Calculated properties

compound, symmetry, theory, E_f [eV per atom], experimental value
Ca7GeMo8O32, P1, r2SCANh, -2.60, -
Magnéli phase O7V4, -, r2SCAN+U+rVV10, -2.51, "formation enthalpy -2692 kJ/mol (powder, 298.15 K, combustion calorimetry)"